formula, symmetry, system, method, remark, V/N [A^3/atom], expt.
Ir₂Pt₃RhTi₂, Fmmm, -, HSE06, -, 14.4, -
AlNbPd₂, P4/mmm, under 6 GPa pressure, PBEsol, -, 14.4, -
SrGe2Bi, P4/mmm, -, LAK, -, 27.2, -
Hf₃Ta₅V₄, I4mm, -, r2SCAN, -, 17.5, -
Al₃AsP₂, I-4m2, "biaxial ε∥ = +2%, (001) plane", GFN1-xTB (tight binding), -, 21.8, -
Al₄Nb₂Sc, I4/mmm, -, WC, -, 17.6, -
CuAuV2O6, R3, -, OFR2, doubtful: it relaxed to a cell whose proportions differ from the given one's by over 8%, 10.9, -
Al₄As₂NSb, I-42m, under 0.5 GPa pressure, SevenNet-0 (machine-learned potential), -, 20.4, -
HfO₄Si, P-42₁m, -, r2SCAN+SOC, -, 10.0, HfO4Si (I41/amd): volume 10.73 Å³/atom (diffraction)
BaS₃Zr, R-3c, -, PBEsol, -, 24.3, -
TiMnSb, P4/nmm, -, SevenNet-l3i5 (machine-learned potential), -, 18.2, -
Mg6SeTe5, R3, +1% biaxial strain in the (10-10) plane, PET-OMat-S (machine-learned potential), -, 33.5, -